Computed values

Ba₂ZrTiO₆ (space group Fm3̄m, #225) | PBE0+D3(BJ) | calculated smallest direct gap: 4.671 eV
Pb₂Bi₂O₅ (space group P2₁/c, #14) | HSE06@PBE | calculated smallest direct gap: 3.148 eV
Cd₆SeTe₅ (space group P3m1, #156) | HSE06@PBE | calculated smallest direct gap: 1.161 eV
ScNbO₄ (space group P2₁/c, #14) | vdW-DF | calculated smallest direct gap: 2.314 eV [experiment: ScNbO4 (monoclinic wolframite-type, P2/c): band gap 4.8 eV (powder, UV-vis diffuse reflectance)]
LiBaBi (space group P6̄2m, #189), uniaxially strained by +2% along [0001] | HSE06@PBE | calculated smallest direct gap: 1.122 eV
Sr₂TiZrO₆ (space group P4/mmm, #123), in the Sr₂TiRuO₆ lattice | TPSS | calculated smallest direct gap: 2.755 eV
ZrSe₂ (space group Pca2₁, #29) | LDA | calculated smallest direct gap: 0.729 eV [experiment: ZrSe2 (P-3m1): smallest direct gap 1.61 eV]
ScInGa₂O₆ (space group R3, #146) | HSEsol | calculated smallest direct gap: 4.168 eV